Computed values

At the PBE level, MnFe$_{2}$Ni$_{3}$ (No. 10) shows a magnetization M of 1.8 Bohr magnetons per atom.
At the r2SCAN level, BaScNiF$_{7}$ (No. 15) shows a magnetization M of 0.2 Bohr magnetons per atom.
At the revPBE level, Ca3FeN3 (P63/m) (+1% biaxial strain in the (0001) plane) shows a magnetization M of 0.0 Bohr magnetons per atom.
According to PBE+U, K$_{2}$Cr$_{2}$Sb$_{2}$O$_{7}$ (No. 12) has a magnetization M of 0.0 Bohr magnetons per atom.
According to revPBE, ordered MnZr$_{0.5}$Ti$_{0.5}$O$_{3}$ (No. 146) ((0001) biaxial strain, ε = +0.75%) has a magnetization M of 0.0 Bohr magnetons per atom.
According to r2SCAN, Heusler MnCo$_{2}$Ge has a magnetization M of 1.3 Bohr magnetons per atom. Measurements on it find a saturation moment per atom of 1.246 μB (L21 Heusler, 5 K, SQUID magnetometry).
At the WC level, CoNiAl$_{2}$ (No. 10) ((010) biaxial strain, ε$_{∥}$ = +1.5%, ε$_{⊥}$ = 0) shows a magnetization M of 0.2 Bohr magnetons per atom.
At the LAK level, double perovskite Ba$_{2}$FeWO$_{6}$ (No. 225) shows a magnetization M of 0.4 Bohr magnetons per atom.
According to PBEsol, CoSbO$_{4}$ (No. 119) ((100) biaxial strain, ε$_{∥}$ = +1.6%, ε$_{⊥}$ = 0) (remark: doubtful) has a magnetization M of 0.2 Bohr magnetons per atom.
At the r2SCAN level, WCo$_{2}$ (No. 227) shows a magnetization M of 1.3 Bohr magnetons per atom.
At the PBEsol level, Fe$_{2}$CoNiB$_{4}$ (No. 6) ([100]–[010] shear strain: +1.2%) shows a magnetization M of 0.1 Bohr magnetons per atom.
According to LDA, TiVO4 (Cmmm) (+3% biaxial strain in the (001) plane) has a magnetization M of 0.2 Bohr magnetons per atom.
At the LDA level, α′-FeCo shows a magnetization M of 2.2 Bohr magnetons per atom. When it is measured, the saturation moment per atom is 2.42 μB (ordered alloy).
At the PBE level, HfTaCrN$_{3}$ (No. 44) (keeping the HfTaNbN$_{3}$ lattice) shows a magnetization M of 0.3 Bohr magnetons per atom.
According to r2SCAN, CrNbO4 (I-4m2) (+0.5% biaxial strain in the (110) plane) has a magnetization M of 0.5 Bohr magnetons per atom.
At the PBE level, ScCrH2 (Pmmm) (-1% uniaxial strain along [001]) shows a magnetization M of 0.5 Bohr magnetons per atom.
According to rev-vdW-DF2, bismuth ferrite (No. 99) ((001) biaxial strain, ε = +1.5%) has a magnetization M of 0.0 Bohr magnetons per atom. When BiFeO3 (perovskite) is measured, the saturation moment per atom is 0.01 μB (in a saturating field, 5 K, weak ferromagnetism of canted antiferromagnet, epitaxial film, SQUID magnetometry).
At the revPBE level, Ba$_{3}$TaTi$_{2}$O$_{9}$ (No. 123) ([100] axis strained by -4.5%, remaining dimensions unchanged) shows a magnetization M of 0.0 Bohr magnetons per atom.
At the PBE+U level, CsCr$_{3}$TaO$_{9}$ (No. 31) shows a magnetization M of 0.4 Bohr magnetons per atom.
At the PBE level, MnFe$_{3}$Pd$_{2}$Pt$_{2}$ (No. 99) (uniaxially strained by -1.2% along [001]) shows a magnetization M of 1.8 Bohr magnetons per atom.
At the PW91 level, Co4N (Pm-3m) (on the lattice of Mn4N) shows a magnetization M of 1.2 Bohr magnetons per atom.
According to PBE, ordered Ba$_{0.5}$Ca$_{0.5}$RuO$_{3}$ (No. 123) (keeping the BaCaZr$_{2}$O$_{6}$ lattice) has a magnetization M of 0.5 Bohr magnetons per atom.
At the PBE level, ScCo$_{6}$Ge$_{6}$ (No. 191) shows a magnetization M of 0.0 Bohr magnetons per atom.
At the optB88-vdW level, Fe3Ni3Se8 (C2/m) (-4.5% biaxial strain in the (001) plane) shows a magnetization M of 0.1 Bohr magnetons per atom.
At the PBEsol level, ZrVN$_{2}$ (No. 123) (remark: doubtful) shows a magnetization M of 0.1 Bohr magnetons per atom.
At the PBEsol level, Ca$_{2}$Cu$_{3}$O$_{4}$Cl$_{2}$ (No. 139) shows a magnetization M of 0.1 Bohr magnetons per atom.
At the r2SCAN level, Ba$_{2}$VIrO$_{6}$ (No. 225) shows a magnetization M of 0.0 Bohr magnetons per atom.
At the r2SCAN level, Ni$_{3}$Cu$_{4}$ (No. 139) (under 8 GPa) shows a magnetization M of 0.1 Bohr magnetons per atom.
According to PBE, MnFe$_{3}$ (No. 12) ((001) biaxial strain, ε = -1%) (remark: doubtful) has a magnetization M of 0.7 Bohr magnetons per atom.
At the PBEsol level, L10 iron palladium (FM) shows a magnetization M of 1.6 Bohr magnetons per atom. As measured, Fe0.5Pd0.5 (alloy, Fm-3m) has a saturation moment per atom of 1.604 μB.
At the r2SCAN level, Cu3Al3VO8 (R-3m) shows a magnetization M of 0.1 Bohr magnetons per atom.
At the LDA level, LaCrGe$_{3}$ (No. 194) (ferromagnetic (0001) planes stacked antiferromagnetically) shows a magnetization M of 0.0 Bohr magnetons per atom. When LaCrGe3 (hexagonal, P63/mmc) is measured, the saturation moment per atom is 0.25 μB.